Simulation summary

Q: What does DFT (r2SCAN) give for zinc-blende indium monoantimonide (biaxial ε_∥ = +3%, (111) plane) (remark: without LO-TO splitting)?
A: The top zone-centre optical mode is 170 cm-1.
When unstrained InSb (zinc blende, F-43m) is measured, the highest zone-centre phonon is 180 cm⁻¹ (Raman spectroscopy).